Computed values

## Rb2H2Te (space group C2/c, monoclinic)
optB86b-vdW results
remark: doubtful: it includes the strain energy of another functional's geometry
formation energy per atom: -0.65 eV per atom

## FeMn2Ti3 (space group P4/mmm, tetragonal)
GGA-PBEsol results
remark: without LO-TO splitting
highest-frequency Γ mode without LO–TO splitting: 337 cm⁻¹

## AlInPAs (space group Pmc21, orthorhombic)
optB88-vdW results
volume per atom: 24.7 Å³/atom

## SnTiS3Te (space group P3m1, trigonal)
r2SCAN+rVV10 results
volume per atom: 23.3 Å³/atom

## PtNa2Se2 (space group Cmc21, orthorhombic), +1.2% axial strain in the [010] direction
DFT-LDA results
calculated direct band gap: 1.257 eV

## Rb2Ag2TiSe4 (space group C222)
MACE-MPA-0 (machine-learned potential) results
lowest optical-branch frequency at the BZ center (negative for an imaginary mode): 22.83 cm⁻¹

## GeSi3 (space group P3m1, trigonal), +2.4% biaxial strain parallel to (0001)
HSE results
calculated band gap Eg: 0.93 eV

## InCuBaSi2 (space group I-4m2, tetragonal)
HSE results
calculated band gap Eg: 0.00 eV

## SrTiSi2O7 (space group Cmcm), -0.75% uniaxial strain along [001]
SevenNet-l3i5 (machine-learned potential) results
volume per atom: 12.9 Å³/atom

## AlB2 (space group P6/mmm, hexagonal), +1.2% axial strain in the [11-20] direction
DFT-LDA results
density of electronic states g(E) within roughly 0.2 eV on either side of the Fermi level: 0.122 states/eV per atom
strain-induced change in total energy: 2.102 meV per atom
uniaxial stress (+ tensile, − compressive): 6.737 GPa

## Rb2CsIrCl6 (space group I4/m)
PET-MAD-S 1.6 (machine-learned potential) results
remark: without LO-TO splitting
highest-frequency Γ mode without LO–TO splitting: 329 cm⁻¹

## Al2NiIr2Zr3Mg (space group Amm2, orthorhombic)
DFT-LDA results
density of electronic states g(E) within roughly 0.2 eV on either side of the Fermi level: 0.607 states/eV per atom

## InAuPtCa (space group R3m, rhombohedral)
SevenNet-l3i5 (machine-learned potential) results
formation energy per atom: -0.67 eV per atom

## LiICl2 (space group P63/mmc, hexagonal)
optB88-vdW results
remark: without LO-TO splitting
highest-frequency Γ mode without LO–TO splitting: 290 cm⁻¹

## ZnCa4 (space group I4/m, tetragonal)
r²SCAN results
remark: without LO-TO splitting
highest-frequency Γ mode without LO–TO splitting: 175 cm⁻¹

## ZnBa3N2O (space group P4/mmm, tetragonal)
GW (G₀W₀@HSE06) results
calculated direct band gap: 1.545 eV

## Pt3YP (space group I4mm, tetragonal)
GGA-PBEsol results
formation energy per atom: -1.05 eV per atom

## Pt4SiGe3 (space group Cm, monoclinic)
GGA-PBEsol results
density of electronic states g(E) within roughly 0.2 eV on either side of the Fermi level: 0.354 states/eV per atom
GH: 37.77 GPa
Hill-averaged Young's modulus: 104.2 GPa
νH: 0.380
longitudinal wave speed cL in a polycrystal: 3.922 km/s
isotropic aggregate VS: 1.726 km/s

## BeSeO4 (space group I-4, tetragonal)
DFT-LDA results
volume per atom: 12.4 Å³/atom

## Rb2AsCl5 (space group I4mm, tetragonal), same cell size and shape as Rb2AsBr5
GGA-PBEsol results
remark: without LO-TO splitting
highest-frequency Γ mode without LO–TO splitting: 363 cm⁻¹

## Al3In2Sb5 (space group Imm2, orthorhombic)
PET-MAD-S 1.6 (machine-learned potential) results
volume per atom: 31.6 Å³/atom

## MoTe2 (space group P-6m2, hexagonal)
r2SCAN+rVV10 results
formation energy per atom: -0.29 eV per atom
expt.: MoTe2 (P21/m): formation enthalpy = -84 kJ/mol (powder, 298.15 K, quoted from O'Hare and Hope)

## Al5W (space group R32, rhombohedral), +1.2% axial strain in the [1-100] direction
OFR2 results
density of electronic states g(E) within roughly 0.2 eV on either side of the Fermi level: 0.260 states/eV per atom
strain-induced change in total energy: 1.204 meV per atom
uniaxial stress (+ tensile, − compressive): 2.287 GPa

## AlWNbTi (space group P4mm, tetragonal)
HSE results
volume per atom: 16.4 Å³/atom

## HgAgNaGeSSe3 (space group P1, triclinic), +1% biaxial strain parallel to (010)
HSE results
lattice parameter along the a axis: 5.847 Å
b: 5.765 Å
cell parameter along the c axis: 7.583 Å
density: 5.172 g/cm3
average distance from each atom to its closest neighbor: 2.437 Å
shortest bond length from S to its first coordination sphere: 2.228 Å

## RbMgSb (space group P4/nmm), at 1 GPa
GGA-PBEsol results
lowest optical-branch frequency at the BZ center (negative for an imaginary mode): 64.47 cm⁻¹

## cubic SrCl2
DFT-LDA results
calculated band gap Eg: 5.10 eV
expt.: band gap = 7.5 eV (Cl K and L2)

## K2CaCl4 (space group C2/m)
HSE results
calculated direct band gap: 6.378 eV
GH: 9.56 GPa
Hill-averaged Young's modulus: 24.08 GPa
νH: 0.259
longitudinal wave speed cL in a polycrystal: 3.773 km/s
isotropic aggregate VS: 2.153 km/s

## CdZnPbBeS4 (space group I-4, tetragonal)
HSE results
volume per atom: 22.2 Å³/atom

## orthorhombic RuB2, -1% biaxial strain parallel to (100)
HSE results
lowest optical-branch frequency at the BZ center (negative for an imaginary mode): 150.1 cm⁻¹

## In6N3PAs2 (space group P31m, trigonal)
HSE results
formation energy per atom: 0.11 eV per atom

## zincblende SiGe
GGA-PBEsol results
νH: 0.214
calculated Vickers hardness (empirical relation): 8.655 GPa
longitudinal wave speed cL in a polycrystal: 6.323 km/s
isotropic aggregate VS: 3.815 km/s
elastic Debye temperature θD: 453.5 K